Computed values

SnGeSiN4 (space group Pm), Ga substitutional on Sn (Ga_Sn) (site 1 of 2), 1 out of 4 by HSEsol => calculated widest gap near the Fermi level 2.135 eV, calculated gap between filled and empty levels 0.000 eV, largest spin moment on one atom 0.212 μB
Pb2TiSnO6 (space group P4mm) by DFT-PBEsol => lattice constant a 3.993 Å, lattice constant c 8.172 Å, density 8.628 g/cm³, mean distance to the nearest neighbour 2.080 Å, mean distance from Ti to its 6 nearest neighbours 1.990 Å
NiIn4 (space group Ccce) by DFT-PBE (remark: without LO-TO splitting) => highest zone-center phonon frequency 180 cm⁻¹
WSSe (space group P-3m1) by vdW-DF-cx => calculated band gap 0.69 eV [experiment: WSSe (P3m1): optical gap = 1.89 eV (film, 1 layer, 4 K, reflectance contrast and photoluminescence)]
NiPtO4 (space group P2/m) by rev-vdW-DF2 => calculated band gap 0.31 eV
HfTiO4 (space group Pmma), N substitutional on O (N_O) (next to 3 Hf), 12.5% N-doped by MS2 => calculated widest gap near the Fermi level 1.169 eV, calculated gap between filled and empty levels 0.000 eV [experiment: HfTiO4 (orthorhombic, Pbcn): optical gap = 3.42 eV (nanostructure, nanocrystalline sputtered film, allowed indirect transition, optical transmission)]
wurtzite SnC by DFT-PBEsol => volume 15.9 Å³ per atom
CsCl-type RbBr (space group Pm-3m), (110) surface, 11.5 Å film by PBE+D3 => electron affinity 1.54 eV